Calculated properties

Ba2TiRuO6 (P4/mmm), -0.5% biaxial strain in the (001) plane; LDA (remark: doubtful); magnetization M: 0.00 μB per atom
Cs3Cu2FeF9 (No. 123); r2SCAN; magnetization M: 0.40 μB per atom
V2Te3 (No. 148), ε_biax = +1% in the (0001) plane; LDA; magnetization M: 0.77 μB per atom
GdNi2Si3 (No. 191); PBEsol; magnetization M: 1.13 μB per atom
CuMnO2 (C2/m); HSE06 (remark: not the ground state); magnetization M: 1.00 μB per atom
PdFe (No. 164); PBE; magnetization M: 1.57 μB per atom [experiment: Fe0.5Pd0.5 (alloy, Fm-3m): saturation moment per atom = 1.604 μB]
MoSn3S8 (No. 166); PBE; magnetization M: 0.16 μB per atom
Cd2FeClBr5 (No. 156), in the Mg2FeClBr5 lattice; r2SCAN; magnetization M: 0.44 μB per atom
Fe2CoCu (No. 123); BLYP; magnetization M: 1.64 μB per atom
TaVS5 (Amm2); PBE; magnetization M: 0.12 μB per atom
Ag2CoMn3O8 (R3m); PBE+U; magnetization M: 0.00 μB per atom
ordered TiCl1.5I1.5 (No. 38); HSE03; magnetization M: 0.00 μB per atom
Pd2NiCd (No. 25), in the Pd2NiZn lattice; LDA; magnetization M: 0.06 μB per atom
PdCrO2 (No. 12), [010] axis strained uniaxially by -1.5%; LDA; magnetization M: 0.00 μB per atom
Ti4FeS8 (No. 216); PBEsol; magnetization M: 0.20 μB per atom
Bi2AlFeO6 (No. 38); revTPSS; magnetization M: 0.50 μB per atom
Co5Pd (No. 164), [1-100] axis strained uniaxially by -0.8%; PBEsol; magnetization M: 1.40 μB per atom
LiPdMnF6 (P42nm); PBE+U; magnetization M: 0.44 μB per atom
α-CsCrCl3, AFM, alternating (0001) planes; LDA; magnetization M: 0.00 μB per atom
CsVMo2O8 (No. 164), under 8 GPa; PBE+U; magnetization M: 0.17 μB per atom
Rb2VGe3O9 (No. 176); r2SCAN; magnetization M: 0.00 μB per atom
CoPt2Ni (No. 65); PBE; magnetization M: 0.87 μB per atom
BaVO3 (No. 221); LDA (remark: doubtful); magnetization M: 0.05 μB per atom
Cs2MnS2 (No. 72), [001] axis strained uniaxially by -1%; PBE; magnetization M: 1.00 μB per atom
FePS3 (No. 12), ε_biax = +0.75% in the (001) plane; HSEsol; magnetization M: 0.80 μB per atom
rutile VO2 (P42/mnm), +2.4% biaxial strain in the (110) plane, other dimensions held; PBEsol; magnetization M: 0.33 μB per atom
perovskite LuCrO3, ε_biax = +3% in the (001) plane; r2SCAN (remark: not the ground state); magnetization M: 0.60 μB per atom
Cr2Ag5O6 (P-31m); r2SCAN; magnetization M: 0.38 μB per atom
GdYO3 (No. 156); PBEsol; magnetization M: 1.40 μB per atom
SrGeCrNbO6 (No. 216), in the SrSnCrNbO6 lattice; PBEsol; magnetization M: 0.30 μB per atom
Rb2IrF6 (No. 164); r2SCAN; magnetization M: 0.11 μB per atom
Mn2VSbTe5, free-standing 2D crystal; PBEsol; magnetization M: 1.26 μB per atom